Calculated properties

[GFN1-xTB (tight binding)] zinc-blende BP (F-43m), +1.6% biaxial strain in the (001) plane: V/N = 12.2 A^3/atom; vs experimental value: unstrained BP (F-43m): volume = 11.77 Å³/atom (diffraction)
[rev-vdW-DF2] Hf4SSe7 (P3m1), -1% biaxial strain in the (0001) plane: V/N = 24.4 A^3/atom
[DFT-r2SCAN] Ti4VN5 (R-3m, No. 166): V/N = 9.3 A^3/atom
[DFT-PBEsol] yttrium orthoaluminate (YAlO3) (R-3c, No. 167), (0001) in-plane biaxial strain of +0.75%: V/N = 10.2 A^3/atom; vs experimental value: unstrained YAlO3 (P63/mmc): volume = 12.34 Å³/atom (diffraction)
[DFT-PBEsol] GaBNP (P3m1): V/N = 11.9 A^3/atom
[PET-MAD-S 1.6 (machine-learned potential)] ordered Hf0.75Zr0.25O2 (P-4m2, No. 115), (100) in-plane biaxial strain of +2%: V/N = 11.4 A^3/atom
[PET-MAD-S 1.6 (machine-learned potential)] KInHf2O6 (P4/mmm, No. 123), at 7.5 GPa: V/N = 13.0 A^3/atom
[PET-MAD-S 1.6 (machine-learned potential)] cubic perovskite cesium lead fluoride, uniaxial [001] strain of +0.75%: V/N = 22.7 A^3/atom; vs experimental value: unstrained CsPbF3 (Pm-3m): volume = 21.77 Å³/atom (diffraction)
[DFT-PBEsol] PtPd3Ge4 (Pm, No. 6), (001) in-plane biaxial strain of -2%: V/N = 15.7 A^3/atom
[DFT-PBEsol] NbMoN2 (P-6, No. 174), uniaxial [11-20] strain of -0.5%: V/N = 10.9 A^3/atom
[CHGNet 0.3.0 (machine-learned potential)] La2YLuO6 (P3m1, No. 156), uniaxial [11-20] strain of +0.5%: V/N = 14.9 A^3/atom
[DFT-PBEsol] ordered Ta0.5Nb0.5N (Pm, No. 6), uniaxial [100] strain of +1%: V/N = 11.3 A^3/atom
[DFT-r2SCAN] potassium tetrafluoroindate (KInF4) (I-4m2, No. 119): V/N = 16.6 A^3/atom
[PET-MAD-S 1.6 (machine-learned potential)] wurtzite gallium phosphide, (0001) in-plane biaxial strain of -0.5%: V/N = 20.1 A^3/atom; vs experimental value: unstrained GaP (F-43m): volume = 20.24 Å³/atom (diffraction)
[DFT (LDA)] ordered Cd0.375Zn0.625 (Pmm2, No. 25), at 6 GPa (remark: doubtful: it relaxed to a cell whose proportions differ from the given one's by over 8%): V/N = 15.4 A^3/atom
[DFT-PBE] willemite-II silicon nitride, (111) in-plane biaxial strain of -0.5%: V/N = 9.7 A^3/atom; vs experimental value: unstrained Si3N4 (P63/m): volume = 10.39 Å³/atom (200 K, diffraction)
[DFT-PBE] ordered Hf0.6Zr0.4N (Immm, No. 71): V/N = 11.9 A^3/atom
[DFT (LDA)] ScMn2 Laves phase: V/N = 12.9 A^3/atom
[r²SCAN+D3(BJ)] P4S5 (P21/m), at 2 GPa: V/N = 20.6 A^3/atom; vs experimental value: P4S5 (P21/m) at ambient pressure: volume = 23.20 Å³/atom (diffraction)
[DFT-PBEsol] NbMoCo4 (F-43m, No. 216), uniaxial [111] strain of +1%: V/N = 11.9 A^3/atom
[DFT (LDA)] MoCu5 (Cm, No. 8): V/N = 11.7 A^3/atom
[PET-MAD-S 1.6 (machine-learned potential)] TaWMoP3 (P3m1, No. 156): V/N = 14.9 A^3/atom
[SevenNet-l3i5 (machine-learned potential)] CrMoO6 (P4/mmm, No. 123), at 7.5 GPa: V/N = 13.0 A^3/atom
[DFT-PBEsol] MnPtNi6 (P4/mmm, No. 123): V/N = 11.2 A^3/atom
[DFT (LDA)] ordered MgS0.6Se0.4 (R3m, No. 160): V/N = 23.8 A^3/atom
[GFN1-xTB (tight binding)] ZrS2 (P-3m1), at 3 GPa (remark: doubtful: it relaxed to a cell whose proportions differ from the given one's by over 8%): V/N = 20.6 A^3/atom
[RPBE+D3] LiZnB2 (P-6m2, No. 187), at 6 GPa: V/N = 9.9 A^3/atom
[DFT-PBE] WSi (P-6m2, No. 187): V/N = 15.1 A^3/atom
[DFT-PBE] A15 V3Rh: V/N = 13.6 A^3/atom; vs experimental value: volume = 13.54 Å³/atom (diffraction)
[PET-OMat-S (machine-learned potential)] Ba2Mn2Sb2O (P63/mmc, No. 194), uniaxial [0001] strain of -0.5%: V/N = 29.0 A^3/atom; vs experimental value: unstrained Ba2Mn2Sb2O (P63/mmc): volume = 27.50 Å³/atom (diffraction)
[SevenNet-0 (machine-learned potential)] LiMnO2 (Fddd): V/N = 9.7 A^3/atom; vs experimental value: LiMnO2 (Pmmn): volume = 9.23 Å³/atom (diffraction)
[DFT-PBE] rock salt sodium fluoride: V/N = 13.0 A^3/atom; vs experimental value: volume = 12.44 Å³/atom (303 K, diffraction)